| crystal | space group | case | functional | remark | result | experimental value |
|---|---|---|---|---|---|---|
| anatase TiO₂ | No. 141 | +3% [100]/[001] shear strain | GFN1-xTB (tight binding) | without LO-TO splitting | highest zone-center phonon 546 cm-1 | unstrained TiO2 (anatase, I41/amd): highest zone-centre phonon 639 cm⁻¹ (powder, Raman) |
| BiPd | No. 36 | -0.8% (100) biaxial strain | DFT (PBEsol) | - | longest distance from Bi to its first shell of neighbours 3.211 Å; strain normal to the (100) plane 1.178 % | - |
| In3GaSe4 | I422 | -1.2% biaxial strain in the (110) plane | DFT (PBE) | - | energy relative to the unstrained cell 1.452 meV/atom; mean in-plane stress, positive in tension -0.700 GPa | - |
| NbNi₄ | No. 87 | - | MACE-MPA-0 (machine-learned potential) | - | formation energy -0.22 eV/atom | - |
| BaAl₂ZrO₆ | No. 123 | - | SevenNet-l3i5 (machine-learned potential) | - | elastic constant C44 120.0 GPa; Poisson's ratio (Hill average) 0.261; longitudinal speed of sound in a polycrystal 7.491 km/s; transverse speed of sound in a polycrystal 4.258 km/s; elastic Debye temperature 638.1 K | - |
| In₂B₂AlP₅ | No. 160 | - | DFT (PBE) | - | theoretical band gap 0.16 eV | - |
| macedonite (PbTiO₃) | - | -0.8% (001) biaxial strain | HSE03 | - | theoretical band gap 2.66 eV | - |
| Cs2LiBiBr6 | P4/mmm | - | DFT (PBE) | - | theoretical smallest direct gap 0.673 eV | - |